Q: What does DFT-PBE give for orthorhombic WMo2ReSe8 (tungsten molybdenum rhenium selenide) (Pmm2, orthorhombic) (remark: doubtful: it includes the strain energy of another functional's geometry)?
A: The formation enthalpy is -0.49 eV/atom.

Q: What does DFT (LDA) give for tetragonal Al-Cu compound AlCu (P4/mmm, tetragonal)?
A: The density of states within about 0.2 eV of the Fermi energy is 0.354 states/eV per atom.

Task: estimate the PBEsol+D3(BJ) result for a neutral Se vacancy in Cd3SSeTe (P3m1) (under -1.5% of biaxial strain in the (0001) plane (on the ordered crystal's own axes), 24-atom cell, from the pure elements) (remark: doubtful: it includes the strain energy of another functional's geometry).
Answer: formation energy 3.06 eV

Q: What does GFN1-xTB (tight binding) give for tetragonal GaAl4P5 (gallium aluminum phosphide) (I-4, tetragonal)?
A: The average volume per atom is 21.6 Å³ per atom.

Q: What does DFT-PBE give for the (010) surface of KCNS (Pbcm) (16.4 Å film)?
A: The ionization energy is 5.93 eV.

In experiments on Cu (Fm-3m), the work function is 4.48 eV.
Q: What does DFT-PBEsol give for the hcp copper (0001) surface (8.3 Å thin film)?
A: The WF is 4.96 eV.

In the lab, Ga3Te2Se (alloy, C2/m) shows a band gap of 1.78 eV (nanostructure, room-temperature photoluminescence).
Task: estimate the hybrid DFT (HSE06) result for Fe substituting for Ga (next to 1 Ga, 2 Se and 1 Te) in Ga3Te2Se (C2/m) (1 in 18) (remark: doubtful: the step to a band edge, which was taken from another method's bands, may not hold here).
Answer: calculated widest band gap in the vicinity of the Fermi level 1.206 eV and calculated energy separation between the highest filled and lowest empty states 1.206 eV

Q: What does DFT-PBE give for the rhombohedral HfTiCN (11-20) surface (R3m, rhombohedral) (4.7 Å thin film)?
A: The WF is 3.49 eV.